Sc₂TeSe₂ (#70); r2SCAN+rVV10; volume: 25.9 Å3/atom
orthorhombic Gd₂TiO₅; r2SCAN+U; volume: 13.9 Å3/atom
Sc₄Sn₃ (#220); r2SCAN meta-GGA; volume: 23.9 Å3/atom
Co₅Ga₄Ge (#123); r2SCAN meta-GGA; volume: 11.7 Å3/atom
RbDy2Ag3Te5 (Cmcm); r2SCAN+rVV10; volume: 30.0 Å3/atom [experimental value: volume 30.39 Å³/atom (293 K, diffraction)]
Hf₂Zr₂O (#164); r2SCAN meta-GGA; volume: 18.7 Å3/atom
PbP₂S₆ (#146); r2SCAN+rVV10; volume: 23.3 Å3/atom
Zn2TeO5 (Cmcm); r2SCAN meta-GGA; volume: 12.3 Å3/atom